Simulation summary

[hybrid DFT (HSE06)] BiZn2VO6 (space group P-1, No. 2): computed electronic band gap = 4.05 eV [observed: band gap = 2.4 eV (powder, diffuse reflectance)]
[DFT (r2SCAN)] La3Ni2Ru2P4 (space group P-3m1, No. 164): intraband plasma frequency = 3.45 eV, square root of the mean-square Fermi velocity = 3.63 ×10⁵ m/s, interconnect figure of merit ρλ = 15.9 ×10⁻¹⁶ Ω m², lowest plasma frequency ωp = 1.12 eV, largest intraband plasma frequency = 4.15 eV, ρλ along the most favorable axis = 11.2 ×10⁻¹⁶ Ω m²
[DFT (r2SCAN)] Sr2Ni4GeSb3 (space group P-4m2): imaginary dielectric function ε2 (interband only) at 3 eV = 6.8, imaginary dielectric function ε2 (interband only) at 5 eV = 7.2
[DFT (r2SCAN)] Sc3Rh2Sn (space group P4/mmm, No. 123): enthalpy of formation = -0.89 eV atom⁻¹
[DFT (r2SCAN)] Sc5Co2 (space group C2/c, No. 15): CIELAB lightness L* = 79, CIELAB a* (+ red, − green) = 0.00, yellowness (b*) = 0.00, CIELAB chroma = 0.00
[hybrid DFT (HSE06)] MnSiTe3 (space group R-3, No. 148): computed bandgap Eg for a single spin orientation = 1.70 eV
[r2SCAN+rVV10] Tl2AgMgBr5 (space group Cmc21, No. 36): average QTAIM atomic volume of Tl = 30.3 Å^3, average QTAIM atomic volume of Ag = 22.7 Å^3, average QTAIM atomic volume of Mg = 6.2 Å^3, average QTAIM atomic volume of Br = 34.5 Å^3
[hybrid DFT (HSE06)] Sr3Th3UN8 (space group R-3m, No. 166): computed electronic band gap = 2.34 eV
[DFT (r2SCAN)] PdPtBi (space group C2/m, No. 12): size of the Bi NMR quadrupolar coupling CQ = 85.6 MHz, position of the highest-frequency peak in the bismuth NQR spectrum = 13.6 MHz
[DFT (r2SCAN)] Zr2IrPt3Si4 (space group P-4m2, No. 115): average QTAIM atomic volume of Zr = 14.1 Å^3, average QTAIM atomic volume of Ir = 19.3 Å^3, average QTAIM atomic volume of Pt = 23.2 Å^3, average QTAIM atomic volume of Si = 10.6 Å^3
[r2SCAN+rVV10] Tl3Er3ZrSe8 (space group R-3m, No. 166): enthalpy of formation = -1.58 eV atom⁻¹
[DFT (r2SCAN)] CsRb(IO3)2 (space group Pm, No. 6): energy above the convex hull = 3 meV per atom, E_coh per atom = 3.11 eV atom⁻¹, volumetric mass density = 4.79 g/cm³, formation enthalpy with spin-orbit coupling = -0.997 eV atom⁻¹
[DFT (r2SCAN)] MgZr3NiIr2Al2 (space group Amm2, No. 38): imaginary dielectric function ε2 (interband only) at 0.5 eV = 94, imaginary dielectric function ε2 (interband only) at 0.75 eV = 35, imaginary dielectric function ε2 (interband only) at 1 eV = 31, imaginary dielectric function ε2 (interband only) at 1.25 eV = 32, imaginary dielectric function ε2 (interband only) at 1.5 eV = 30, imaginary dielectric function ε2 (interband only) at 2 eV = 26
[hybrid DFT (HSE06)] Sr6Pd5O15 (space group C2, No. 5): computed electronic band gap = 2.55 eV
[DFT (r2SCAN)] YScO3 (yttrium scandate) (space group R-3, No. 148): average Bader charge of Y = 2.20 e, average Bader charge of Sc = 2.10 e, average Bader charge of O = -1.43 e
[DFT (r2SCAN)] VRhAl2 (space group P4/mmm, No. 123): intraband plasma frequency = 2.65 eV, square root of the mean-square Fermi velocity = 2.34 ×10⁵ m/s, interconnect figure of merit ρλ = 19.9 ×10⁻¹⁶ Ω m², lowest plasma frequency ωp = 2.57 eV, largest intraband plasma frequency = 2.69 eV, ρλ along the most favorable axis = 17.3 ×10⁻¹⁶ Ω m²